Calculations on CuInSnS$_{4}$ (Imma) with MS-PBEl yield a calculated widest gap near the Fermi level of 0.641 eV and a calculated gap between filled and empty levels of 0.641 eV. As measured, CuInSnS4 (alloy, Fd-3m) has a band gap of 1.52 eV (UV-vis-NIR spectroscopy).

With HSE06, we obtain for a neutral Li vacancy (4-fold site) in Li2Cd2PSb (R3m) (24-atom cell) a calculated widest gap near the Fermi level of 0.332 eV and a calculated gap between filled and empty levels of 0.000 eV.

With PBEsol, we obtain for a neutral nitrogen monovacancy in K$_{4}$RuN$_{6}$O$_{12}$ (R$\bar{3}$) (46-atom simulation cell) a calculated widest gap near the Fermi level of 0.890 eV and a calculated gap between filled and empty levels of 0.890 eV.

Calculations on zinc-blende AlP (F-43m) with r²SCANh yield a calculated widest gap near the Fermi level of 2.417 eV and a calculated gap between filled and empty levels of 2.417 eV. Measurements on it find a band gap of 2.42 eV (zincblende, 300 K, indirect).

Calculations on SnGeO4 (Cmmm) with HSE06 yield a calculated widest gap near the Fermi level of 2.999 eV and a calculated gap between filled and empty levels of 2.999 eV.

With DD-r²SCANH, we obtain for Ru_Ni in hexagonal barium nickelate (BaNiO3) (P63mc) (substituted fraction x = 1/6) (remark: doubtful) a calculated widest gap near the Fermi level of 1.317 eV.

Calculations on Bi$_{4}$As$_{2}$S$_{3}$ (P$\bar{3}$m1) with HSE06+D3(BJ) yield a calculated widest gap near the Fermi level of 0.932 eV and a calculated gap between filled and empty levels of 0.932 eV.

With HSE06, we obtain for Ga$_{3}$Al$_{2}$BAs$_{6}$ (P1) a calculated widest gap near the Fermi level of 1.027 eV and a calculated gap between filled and empty levels of 1.027 eV.